DFT results

With WC, we obtain for NaCuSe (space group Cmme) a calculated band gap of 1.68 eV.
Calculations on CdGeI<sub>4</sub> (space group C2/m) (at a pressure of 4 GPa) with HSE06 yield a calculated band gap of 2.36 eV.
Calculations on LaAu<sub>4</sub>Cd<sub>3</sub> (space group P4/mmm) with MS-B86bl yield a calculated band gap of 0.00 eV.
Calculations on WC-type NbN (+3% shear deformation between [11-20] and [1-100]) with HSE06 yield a calculated band gap of 0.00 eV. When unstrained NbN (Fm-3m) is measured, the band gap is 0 eV (a metal, no gap).
With r²SCAN, we obtain for HgZnSe<sub>2</sub> (space group Cm) (Cm site ordering, fraction of unlike pairs = 54%) a calculated band gap of 0.36 eV.
With evGW@r2SCAN, we obtain for cotunnite (PbCl<sub>2</sub>) a calculated band gap of 5.77 eV. Experiment gives it a band gap of 4.86 eV (probably a direct gap, at an unstated temperature, from optical spectra, on microcrystals embedded in NaCl).
Calculations on CaCd<sub>2</sub>P<sub>2</sub> (space group P-3m1) ((0001) in-plane biaxial strain of -1%) with PBEsol yield a calculated band gap of 0.89 eV. Experiment gives unstrained CaCd2P2 (P-3m1) a band gap of 1.58 eV (powder, photoluminescence).
Calculations on PuRu (space group Pm-3m) (+2.4% uniaxial strain along [110]) with HSE06 (remark: doubtful) yield a calculated band gap of 0.00 eV.